We ran r²SCAN on orthorhombic V₂TiH₆ (space group Immm, orthorhombic) (spin-unpolarized) and found that its atomic volume is 6.4 Å³ per atom.
We ran an optimally tuned hybrid with spin-orbit coupling on monoclinic HfO₂ and found that its calculated band gap is 6.39 eV. When it is measured, the band gap is 5.8 eV (monoclinic).
We ran r²SCAN+U on orthorhombic VMnF₆ (space group Imma, orthorhombic) and found that its atomic volume is 17.9 Å³ per atom.
When BeGa2O4 (space group P21/m) (no spin) is calculated with r²SCAN+U, the atomic volume is 11.2 Å³ per atom.
We ran r²SCAN+rVV10 on monoclinic In₂ZnS₄ (space group P2₁/m, monoclinic) and found that its atomic volume is 22.9 Å³ per atom. In experiments on In2ZnS4 (R3m), the volume is 22.65 Å³/atom (diffraction).
We ran r²SCAN on hexagonal Ga₂BaO₄ (space group P6₃22, hexagonal) and found that its atomic volume is 16.0 Å³ per atom.
When FeCrVO7 (space group P-1) is calculated with r²SCAN+U, the total magnetic moment per atom is 0.00 Bohr magnetons per atom.
When rhombohedral YLiSe₂ (space group R3̄m, rhombohedral) is calculated with r²SCAN, the density is 4.54 g/cm³, the E_compound − E_competing phases is -51 meV atom⁻¹ and the energy of cohesion is 4.65 eV/atom.
We ran PBE with spin-orbit coupling in second variation on trigonal Bi₂MnSc (space group P3̄m1, trigonal) and found that its PBE orbital magnetic moment of the most magnetic atom is 0.096 Bohr magnetons.
When trigonal Pa₂NTe₂ (space group P3̄m1, trigonal) is calculated with vdW-DF-cx, the density is 9.84 g/cm³, the E_compound − E_competing phases is 236 meV atom⁻¹ and the DOS(EF) is 1.22 per eV per atom.
We ran r²SCAN on orthorhombic Ni₄FeLa (space group Cmmm, orthorhombic) and found that its total magnetic moment per atom is 0.70 Bohr magnetons per atom.
We ran r²SCAN on BaCa(CO3)2 (space group P-6c2) and found that its total magnetic moment per atom is 0.00 Bohr magnetons per atom.
When rhombohedral W₂CaO₇ (space group R3̄m, rhombohedral) is calculated with HSE, the calculated band gap is 5.97 eV.
When Cu2NiSnS5 (space group R3m) is calculated with r²SCAN, the largest local moment is 0.83 Bohr magnetons, the magnetic polarization J is 0.00 T, the magnitude of the spin polarization at the Fermi level is 0.0 % and the magnetic energy difference ΔE = E_other − EFM (lowest-energy other order) is -4 meV per magnetic atom.
When orthorhombic IrFeMn₄ (space group Amm2, orthorhombic) is calculated with r²SCAN (remark: the magnetic order is undecided), the largest local moment is 3.72 Bohr magnetons, the magnetic polarization J is 0.24 T, the magnitude of the spin polarization at the Fermi level is 56 % and the magnetic energy difference ΔE = E_other − EFM (lowest-energy other order) is -219 meV per magnetic atom.
When tetragonal Rh₅TiMg₂B₂ (space group P4/mbm, tetragonal) is calculated with r²SCAN, the calculated band gap is 0.00 eV.
When tetragonal Co₂CaBaO₅ (space group P4/nbm, tetragonal) is calculated with r²SCAN+U+rVV10, the calculated smallest valence-to-conduction band separation at the same k-point is 1.80 eV.
We ran r²SCAN on Ni2MnGa (space group C2/m) and found that its atomic volume is 12.0 Å³ per atom.
We ran HSE on monoclinic Ho₂B₃F₁₅ (space group Pc, monoclinic) and found that its density is 4.04 g/cm³ and its E_compound − E_competing phases is 22 meV atom⁻¹.
We ran r²SCAN on rhombohedral ZnNi₂TiSb₂ (space group R3m, rhombohedral) and found that its total magnetic moment per atom is 0.00 Bohr magnetons per atom.
We ran HSE on trigonal TlHgSi₅As₃ (space group P3m1, trigonal) and found that its calculated band gap is 0.00 eV.
We ran r²SCAN on tetragonal InTi₂ (space group I4/mmm, tetragonal) and found that its E_form is -0.21 eV/atom.
We ran GGA-PBE on hexagonal AuK₅As₂ (space group P6₃/mmc, hexagonal) and found that its density is 3.17 g/cm³, its E_compound − E_competing phases is -23 meV atom⁻¹ and its energy of cohesion is 2.12 eV/atom.
When hexagonal Al₂AsTe (space group P6₃/mmc, hexagonal) is calculated with r²SCAN, the total magnetic moment per atom is 0.00 Bohr magnetons per atom.
When SmAgPb (space group P63mc) is calculated with GGA-PBE, the atomic volume is 26.1 Å³ per atom.
We ran r²SCAN on tetragonal Li₄Si₃O₈ (space group I4̄, tetragonal) and found that its atomic volume is 10.1 Å³ per atom.
We ran r²SCAN on orthorhombic SnMn₂Sb (space group Pmmn, orthorhombic) and found that its E_form is -0.13 eV/atom.
When hexagonal HgBaO₂ (space group P6₃/mmc, hexagonal) is calculated with r²SCAN, the calculated band gap is 2.80 eV.
We ran HSE on hexagonal Zn₄Cs₃Sb₅O₁₈ (space group P6̄2c, hexagonal) and found that its calculated smallest valence-to-conduction band separation at the same k-point is 3.75 eV.
When hexagonal Pt₃Hf₅B (space group P6₃/mcm, hexagonal) is calculated with r²SCAN+rVV10, the density is 15.86 g/cm³, the E_compound − E_competing phases is 63 meV atom⁻¹, the energy of cohesion is 7.40 eV/atom and the DOS(EF) is 0.71 per eV per atom.
When YIr2Si2 (space group P4/nmm) (compare: structure) is calculated with GGA-PBE, the DFT-PBE atomic volume is 16.82 Å³ per atom and the formation energy (DFT-PBE) is -1.060 eV/atom. Measurements on YIr2Si2 (P4/nmm) find a volume of 16.12 Å³/atom (293 K, diffraction).
When BaCu2TiSe4 (space group P2/c) is calculated with r²SCAN, at 300 K with vibrations, the phonon-corrected volume V at 300 K from the r2SCAN meta-GGA is 27.13 Å³ per atom.